DFT results

GGA-PBE run on Zn2PCl in P-4m2 finished: formation energy from the elements = -0.18 eV atom⁻¹
GGA-PBEsol run on berlinite AlPO4 in P3121 (remark: doubtful: it includes the strain energy of another functional's geometry) finished: formation energy from the elements = -2.56 eV atom⁻¹; vs experiment: formation enthalpy -1734 kJ/mol (298.15 K, HF solution calorimetry of Juza et al.)
DFT-LDA run on ordered TiSi0.75Ge0.25 in P2/m (remark: doubtful: it includes the strain energy of another functional's geometry) finished: formation energy from the elements = -0.58 eV atom⁻¹
PBE+D3 run on Sn3S2Se4 in P3m1 (remark: doubtful: it includes the strain energy of another functional's geometry) finished: formation energy from the elements = -0.35 eV atom⁻¹
PET-OMat-S+D3(BJ) (machine-learned potential) run on ordered GaP0.8As0.2 in I-4 finished: formation energy from the elements = -0.38 eV atom⁻¹
GGA-PBE run on InAlO3 in R32 finished: formation energy from the elements = -2.18 eV atom⁻¹
GGA-PBEsol run on CsRbAgSbCl6 in F-43m finished: formation energy from the elements = -1.32 eV atom⁻¹
revPBE+D3(BJ) run on K5LiSe3 in P-62m finished: formation energy from the elements = -1.04 eV atom⁻¹
r²SCAN run on Ge3SSeTe in P3m1 finished: formation energy from the elements = -0.10 eV atom⁻¹
PBE+U run on YCoWO6 in P-31c finished: formation energy from the elements = -2.50 eV atom⁻¹
GGA-PBEsol run on Y4PTe3 in Pm-3m finished: formation energy from the elements = -1.41 eV atom⁻¹
AM05 run on PdNi3Ge2Si2 in Pm (remark: doubtful: it includes the strain energy of another functional's geometry) finished: formation energy from the elements = -0.44 eV atom⁻¹
SCAN run on TaTi2C3 in Immm (remark: doubtful: it includes the strain energy of another functional's geometry) finished: formation energy from the elements = -0.96 eV atom⁻¹
PBE+U run on Mn2NiP2O8 in P21/c finished: formation energy from the elements = -2.39 eV atom⁻¹
GGA-PBE run on layered hexagonal AlN in P63/mmc, started as P63/mmc finished: formation energy from the elements = -1.30 eV atom⁻¹; vs experiment: AlN (wurtzite, P63mc): formation enthalpy -318.4 kJ/mol (300 K)
PET-OMat-S+D3(BJ) (machine-learned potential) run on BiSbSe2I2 in Pmn21 finished: formation energy from the elements = -0.53 eV atom⁻¹
GGA-PBEsol run on FeCoNi2 in Pmm2 finished: formation energy from the elements = -0.06 eV atom⁻¹
rev-vdW-DF2 run on MgB2H8 in P-3m1 finished: formation energy from the elements = -0.11 eV atom⁻¹
MACE-MPA-0 (machine-learned potential) run on MoTiN2 in P4/mmm finished: formation energy from the elements = -0.98 eV atom⁻¹
GGA-PBE run on Co13Ga6Al7 in R-3 finished: formation energy from the elements = -0.31 eV atom⁻¹
PET-MAD-S 1.6 (machine-learned potential) run on InGa3Al2Sb6 in Cm finished: formation energy from the elements = -0.23 eV atom⁻¹
r²SCAN run on TlGaTe2 in I4/mcm finished: formation energy from the elements = -0.46 eV atom⁻¹
GGA-PBEsol run on PdNiSi in F-43m finished: formation energy from the elements = -0.21 eV atom⁻¹
DFT-LDA run on Zn2HfO4 in Fd-3m (remark: doubtful: it includes the strain energy of another functional's geometry) finished: formation energy from the elements = -2.47 eV atom⁻¹